Simulation summary

## NaCl-type rubidium hydride
DFT (PBEsol) results
remark: doubtful; without LO-TO splitting
highest Γ-point phonon frequency: 431 cm-1

## Mo2S3Te [Imm2]
PBE+D3(BJ) results
ΔHf: -0.80 eV atom⁻¹

## tungsten disulfide (WS2) [P6_3/mmc], under biaxial strain of -1% in the (0001) plane
CHGNet 0.3.0+D3(BJ) (machine-learned potential) results
average volume per atom: 17.6 Å³ per atom
observed: unstrained WS2 (P63/mmc): volume = 17.68 Å³/atom (diffraction)

## Ga5AlP6 [Cm]
DFT (PBE) results
unit-cell parameter a: 20.22 Å
unit cell dimension b: 3.894 Å
c: 6.741 Å
mass density: 3.726 g/cm3
mean nearest-neighbour distance: 2.382 Å
lattice angle β of the conventional cell: 109.5 deg

## MoIrSi [F-43m], using the MoCoSi cell parameters
DFT (r2SCAN) results
electronic density of states near the Fermi level (within about 0.2 eV): 0.580 states/eV per atom
average Fermi velocity: 4.877 10⁵ m/s

## HfGe2SiO8 [Imm2], at 4 GPa
DFT-LDA results
electron band mass: 0.34 mₑ

## Nd2CuO4-type La2PdO4, at 8 GPa
r²SCAN+rVV10 results
theoretical bandgap: 0.00 eV

## Ti3HfCN3 [R3m], +3% biaxial strain in the (0001) plane
DFT (PBEsol) results
average volume per atom: 10.4 Å³ per atom

## Bi2Sb2S3Te3 [Cm], -1% biaxial strain in the (010) plane
PBE+D3(BJ) results
hole effective mass mh* harmonically averaged over directions: 0.143 mₑ
energy difference ΔE with respect to the unstrained lattice: 1.306 meV per atom
direction-averaged in-plane stress σip (positive for tension): -0.728 GPa

## Zr4GaAlC2 [P-6m2]
DFT (PBE) results
average volume per atom: 17.3 Å³ per atom

## SrBaDySbO6 [F-43m]
DFT (PBE) results
mass density: 6.628 g/cm3
mean nearest-neighbour distance: 2.227 Å
unit-cell parameter a: 8.465 Å
average of the 12 shortest interatomic distances from the Ba site: 2.995 Å

## HfZrSn2Se8, sheet, on the lattice of HfZrSn2S8
DFT (PBEsol) results
electron band mass: 0.43 mₑ